With r2SCAN+rVV10, we obtain for 2H-WTe2 (P6_3/mmc) a sliding energy barrier of 4.10 meV/Å^2 and an interlayer sliding barrier (at the harder gap if there are two) of 4.10 meV/Å^2.
Calculations on tetragonal Ag2AuTaTe4 (P-42m) with r2SCAN+rVV10 yield a magnetic moment of 0.00 μB/atom.
With PBEsol, with the gap widened to HSE06's, we obtain for orthorhombic NaB3C (Pnma) (carriers: electrons) an electronic dielectric constant with a scissor shift to the HSE06 band gap of 6.4 and a static relative permittivity εr with the bandgap opened to match HSE06 of 8.4.
With r²SCAN, we obtain for Ta2Se (P4/mmm) a theoretical electronic band gap of 0.00 eV. Measurements on Ta2Se (P4/nmm) find a band gap of 0 eV (a metal, no gap).
Calculations on rhombohedral LiHoS2 (R-3m) (carriers: electrons) with a thermal average over PBEsol's bands (fitted to HSE06's) yield an n-type conductivity effective mass from HSE06 bands of 0.443 mₑ.
Calculations on CuAu-ordered CuInS2 (P-4m2) with AMSET without the carriers' screening of phonons (r2SCAN's bands fitted to HSE06's, with spin-orbit coupling) yield a POP share of the total hole scattering rate at 600 K (pure crystal) of 94 %, a thermoelectric power factor (PF) anisotropy ratio, best/worst axis, with hole doping optimized for the best axis (AMSET, T = 600 K) of 1.3, a (S²σ)_max for hole doping along the highest-PF axis (AMSET, T = 600 K) of 33.3 μW/(cm K²), a p-type conductivity at p = 10¹⁹ cm⁻³ and 600 K (AMSET) of 22 S/cm and a hole mobility at p = 10¹⁹ cm⁻³ and 600 K (AMSET) of 14 cm2/V·s.
With r²SCAN, we obtain for tetragonal Sc4TiNb4N2 (I4/mmm) a D_calc of 5.73 g/cc, an energy relative to the most stable decomposition products of 83 meV per atom, a cohesive energy (E_coh) of 5.82 eV atom⁻¹ and a Fermi-level density of states of 0.93 per eV per atom.
With r²SCAN, we obtain for hexagonal Sc7Ti2TaN10 (P6_3/mmc) a lowest of the three principal plasma energies of 0.31 eV, an intermediate principal plasma energy normalized to the largest of 1, an integrated solar absorptance A_sol of an optically flat surface of 61 %, a visible light transmittance of a film 200 nm thick of 1 %, a negative of the ratio of the real to the imaginary part of the permittivity at 555 nm of 0.00 and an optical reflectance for 555 nm light of 27 %.
Calculations on trigonal Li3Pd2Tl4 (P-3m1) with r²SCAN yield a proportion of the positive part of the thermal expansion coefficient α at room temperature cancelled by phonons with Grüneisen parameter γ < 0, from the r2SCAN functional of 0.00 %, an αV/3 at room temperature (r2SCAN, full QHA) of 40.7 ×10⁻⁶ K⁻¹ and a Young's modulus times the square of the r2SCAN mean linear thermal expansion coefficient at room temperature of 43.1 J/(m³ K²).
Calculations on the (010) surface of Tl8YBi7O16 (P2) with r²SCAN yield a surface energy σ of 0.07 J/m².
With LDA, we obtain for trigonal Zr5TiN6 (P-3m1) (compare: mixture) a LDA equilibrium volume of 11.17 Å³ per atom and an E_f (LDA) of -2.117 eV atom⁻¹.
Calculations on monoclinic Zn2Ni3O8 (C2/m) with r2SCAN+U yield a Γ_4ph/Γ_total of heat-carrying phonons at room temperature (r2SCAN+U, BTE) of 6.1 %.
Calculations on a (021)-oriented surface of orthorhombic Li4Ag3Se (Cmcm) with r²SCAN yield an electron work function of 3.05 eV.
With r2SCAN+U, we obtain for orthorhombic Tl2TiO3 (Pnma) a ΔEf of -2.08 eV atom⁻¹.
With r2SCAN+rVV10, we obtain for a (20-3)-oriented surface of monoclinic Ba2LaAg5Se6 (C2/m) (remark: may be polar) a surface energy σ of 0.65 J/m².
With r2SCAN+rVV10, we obtain for a (011)-oriented surface of orthorhombic Al3Si10P3 (Pmm2) (remark: may be polar) a surface energy σ of 1.51 J/m².